{"compound": "AgBiCl2Se", "space_group": "Cmcm, orthorhombic", "system": "using the AgBiSCl2 cell parameters", "method": "PBEsol+D3(BJ)", "computed minimum vertical band gap [eV]": 1.088}
{"compound": "PbTi2GeO6", "space_group": "P4mm", "method": "DFT-HSE06", "computed minimum vertical band gap [eV]": 3.631}
{"compound": "O5TaV", "space_group": "P21/m, monoclinic", "method": "GLLB-SC", "computed minimum vertical band gap [eV]": 3.211}
{"compound": "LiCl", "space_group": "P63/mmc", "method": "GW (G0W0 from PBE)", "computed minimum vertical band gap [eV]": 8.896, "experiment": "LiCl (rock salt, Fm-3m): band gap 9.4 eV (mostly low-temperature values)"}
{"compound": "rhombohedral BaO3Ti", "system": "at 12 GPa", "method": "HSE03", "computed minimum vertical band gap [eV]": 3.373, "experiment": "BaO3Ti (tetragonal, P4mm) at ambient pressure: smallest direct gap 3.13 eV (single crystal, 298 K, from k^2 extrapolation, optical absorption edge)"}
{"compound": "Cl2NbS2", "space_group": "C2/m, monoclinic", "system": "uniaxially strained by -3.6% along [001], zero transverse strain", "method": "GW (G0W0 from PBEsol)", "computed minimum vertical band gap [eV]": 2.354}
{"compound": "Se2SnZn", "system": "2D sheet", "method": "PBE0@PBE", "computed minimum vertical band gap [eV]": 2.912}
{"compound": "CaCdO4Zn2", "space_group": "Pm, monoclinic", "method": "HSE06@PBE", "computed minimum vertical band gap [eV]": 2.595}
{"compound": "M-type LuO4Ta", "space_group": "C2/c, monoclinic", "method": "HSE06@PBE", "computed minimum vertical band gap [eV]": 6.171}
{"compound": "Cs2ZrI6", "space_group": "Fm-3m", "system": "-0.8% biaxial strain in the (001) plane", "method": "DFT (LDA)", "computed minimum vertical band gap [eV]": 1.438}
{"compound": "1T-HfSe2", "space_group": "P-3m1", "system": "+0.8% biaxial strain in the (0001) plane", "method": "optB88-vdW", "computed minimum vertical band gap [eV]": 1.414, "experiment": "unstrained HfSe2 (1T, P-3m1): smallest direct gap 2.02 eV (reflectivity)"}
{"compound": "CsKTe", "space_group": "F-43m, cubic", "system": "using the CsKSe cell parameters", "method": "DFT (LDA)", "computed minimum vertical band gap [eV]": 2.545}
{"compound": "CdSSeZn", "space_group": "Pmm2, orthorhombic", "system": "+1.6% strain applied along the [001] axis", "method": "DFT-PBE", "computed minimum vertical band gap [eV]": 0.838, "experiment": "Cd0.5Zn0.5S0.5Se0.5 (wurtzite, P63mc): band gap 2.45 eV (film, 300 K, optical transmission)"}
{"compound": "Hf2SSe3", "space_group": "P3m1", "system": "-1.5% biaxial strain in the (0001) plane, other dimensions held", "method": "B3LYP", "computed minimum vertical band gap [eV]": 2.298, "experiment": "unstrained Hf2SSe3 (alloy, P-3m1): band gap 1.35 eV (300 K, optical absorption edge)"}
{"compound": "GaP", "space_group": "P63mc", "system": "on the lattice of GaAs", "method": "DFT-HSE06", "computed minimum vertical band gap [eV]": 1.825, "experiment": "GaP (P63mc): band gap 2.19 eV (nanostructure, film, 10 K, photoluminescence excitation)"}
{"compound": "AlSc4N5", "space_group": "R-3m", "system": "+2% biaxial strain in the (0001) plane, other dimensions held", "method": "DFT-PBE", "computed minimum vertical band gap [eV]": 1.403}
{"compound": "Ge3Si", "space_group": "P-6m2, hexagonal", "system": "-2% strain applied along the [0001] axis", "method": "DFT-HSE06", "remark": "doubtful: the step to a band edge, which was taken from another method's bands, may not hold here", "computed minimum vertical band gap [eV]": 0.700}
{"compound": "Ga3In3Se4Te2", "system": "2D sheet", "method": "rev-vdW-DF2", "computed minimum vertical band gap [eV]": 1.430}
{"compound": "anatase HfO2", "method": "DFT-PBE", "computed minimum vertical band gap [eV]": 4.788, "experiment": "HfO2 (monoclinic, P21/c): smallest direct gap 5.61 eV (powder, 300 K, diffuse reflectance)"}
{"compound": "AlSe2Tl", "space_group": "I4/mcm, tetragonal", "method": "DFT-HSE06", "computed minimum vertical band gap [eV]": 0.813}
{"compound": "Cd4ClIP6", "space_group": "C2, monoclinic", "method": "DFT-HSE06", "computed minimum vertical band gap [eV]": 2.287}
{"compound": "Hf2O8TiZr", "space_group": "P2/m, monoclinic", "system": "uniaxially strained by +1.5% along [001], zero transverse strain", "method": "DFT-HSE06", "computed minimum vertical band gap [eV]": 3.922}
{"compound": "CdSe2Zn", "space_group": "P-4m2, tetragonal", "method": "DFT-r2SCAN", "computed minimum vertical band gap [eV]": 1.303, "experiment": "CdSe2Zn (alloy, F-43m): band gap 2.1 eV (experimental value quoted from Adachi's 2009 compilation)"}
{"compound": "PbGeCl4", "space_group": "R-3m", "method": "GW (G0W0 from PBE)", "computed minimum vertical band gap [eV]": 4.352}
{"compound": "CIn2S", "space_group": "P3m1, trigonal", "method": "PBE0", "computed minimum vertical band gap [eV]": 1.134}
{"compound": "HKS", "space_group": "P21/m, monoclinic", "method": "HSE06@PBE", "computed minimum vertical band gap [eV]": 4.473}
{"compound": "wurtzite GaN", "space_group": "P63mc, hexagonal", "system": "at 4 GPa", "method": "WC", "computed minimum vertical band gap [eV]": 2.010, "experiment": "GaN (hexagonal, P63mc) at ambient pressure: band gap 3.5 eV (0 K)"}
{"compound": "tetragonal O3PbTi", "space_group": "P4mm, tetragonal", "system": "+2.4% (001) biaxial strain, out-of-plane dimension fixed", "method": "DFT-PBE", "computed minimum vertical band gap [eV]": 2.178}
{"compound": "AsNbO10Ta2", "space_group": "Pm, monoclinic", "system": "at 20 GPa", "method": "DFT-r2SCAN", "computed minimum vertical band gap [eV]": 1.480}
{"compound": "LaLuAl2O6", "space_group": "P-3m1", "system": "at 6 GPa", "method": "PBE0@PBE", "computed minimum vertical band gap [eV]": 6.477}
{"compound": "AgO4I", "space_group": "I-42m", "method": "HSE06+D3(BJ)", "computed minimum vertical band gap [eV]": 2.336}
{"compound": "As2In5P3", "space_group": "R3m, rhombohedral", "system": "(0001) biaxial strain, ε = +2.4%", "method": "DFT-PBE", "remark": "doubtful: the gap is so narrow that the bands may be crossed or inverted", "computed minimum vertical band gap [eV]": 0.172, "experiment": "As2In5P3 (alloy, F-43m): band gap 0.93 eV (film, 4 K, photoluminescence)"}